[DFT (PBEsol)] wurtzite BeO in P63mc, +2% biaxial strain in the (10-10) plane: ε(0) = 7.4 [measured: unstrained BeO (P63mc): static permittivity = 6.6]
[DFT (r2SCAN)] Na3AuSe2 in R-3c: ε(0) = 7.8
[DFT (PBEsol)] tetragonal HgK₂Se₄Si in I4̄2m, ε = +2.4% along [001], all other strain components zero: ε(0) = 11.8
[r2SCAN+D3(BJ)] KNaLiVSe4 in I-4 (remark: doubtful): ε(0) = 10.3
[DFT (PBEsol)] tetragonal Cu₂MgS₄Si in I4̄2m: ε(0) = 9.1
[DFT (r2SCAN)] trigonal BeMgTe₄Zn₂ in P3m1: ε(0) = 9.1
[DFT (r2SCAN)] tetragonal CdMg₂O₄Zn in P4̄m2, uniaxial strain ∥ [001]: +0.5%: ε(0) = 7.5
[DFT (r2SCAN)] orthorhombic lanthanum tantalate, uniaxial strain ∥ [010]: +1%: ε(0) = 48.2 [measured: unstrained LaTaO4 (monoclinic P21/c): static permittivity = 21.2 (ceramic, 300 K, infrared reflectivity fit)]
[DFT (PBEsol)] SnHf2SiO8 in Immm: ε(0) = 19.9
[DFT (PBEsol)] rhombohedral C₂SiTi in R3m: ε(0) = 20.1
[DFT (PBEsol)] CsRb3Te2 in P-4m2: ε(0) = 6.1
[DFT (r2SCAN)] monoclinic K₂SbTe₄Y in P2/m: ε(0) = 30.7
[DFT (PBEsol)] monoclinic BrHIRb in Pm: ε(0) = 6.3
[LDA+U] rhombohedral ordered Mg₀.₅Zn₀.₅O in R3̄m: ε(0) = 13.8
[DFT (PBEsol)] Na2HgSe2 in I4/mmm, +1.6% biaxial strain in the (001) plane, other dimensions held: ε(0) = 8.2
[DFT (PBEsol)] trigonal CaINSr in P3̄m1, -1.5% (0001) biaxial strain, out-of-plane dimension fixed: ε(0) = 14.8
[AM05] α-lithia: ε(0) = 7.6 [measured: static permittivity = 6 (at 7-15 GHz, before irradiation, microwave cavity perturbation)]
[DFT (r2SCAN)] trigonal O₆SeSnSr in P312: ε(0) = 9.6
[DFT (PBEsol)] MgZnS2 in I-42d, at 3 GPa: ε(0) = 7.5
[DFT (PBEsol)] tetragonal calcium thioaluminate in I422: ε(0) = 12.3
[DFT (PBEsol)] orthorhombic Cs₂GaH₄In in Amm2 (remark: doubtful): ε(0) = 10.0
[DFT (PBEsol)] orthorhombic AgCdCsSe₂ in Cmme: ε(0) = 11.1
[DFT (r2SCAN)] Sc2InAlN4 in Pm, -1% uniaxial strain along [010]: ε(0) = 12.0
[DFT (r2SCAN)] rhombohedral InLu₃S₆ in R3: ε(0) = 16.5
[DFT (PBEsol)] brookite (titania), uniaxial strain ∥ [001]: +0.8%: ε(0) = 65.0 [measured: unstrained TiO2 (brookite, Pbca): static permittivity = 78]
[DFT (PBEsol)] monoclinic BiScSe₃ in P2₁/m (remark: doubtful): ε(0) = 31.7
[DFT (r2SCAN)] BiAsO4 in I41/a, -1.5% biaxial strain in the (110) plane: ε(0) = 29.8
[DFT (PBEsol)] Sr6Se3TeS2 in C2/m: ε(0) = 12.4
[DFT (PBEsol)] ZnV2O6 in C2, +0.75% biaxial strain in the (100) plane: ε(0) = 12.5 [measured: unstrained ZnV2O6 (C2/m): static permittivity = 14.6 (polycrystal, microwave dielectric measurement)]
[DFT (r2SCAN)] monoclinic Cu₂Ga₂STe₃ in C2 (remark: doubtful): ε(0) = 13.1
[DFT (PBEsol)] orthorhombic AuCl₃Rb₄ in Cmmm: ε(0) = 5.8
[DFT (PBEsol)] monoclinic HfKO₃ in C2/m: ε(0) = 11.7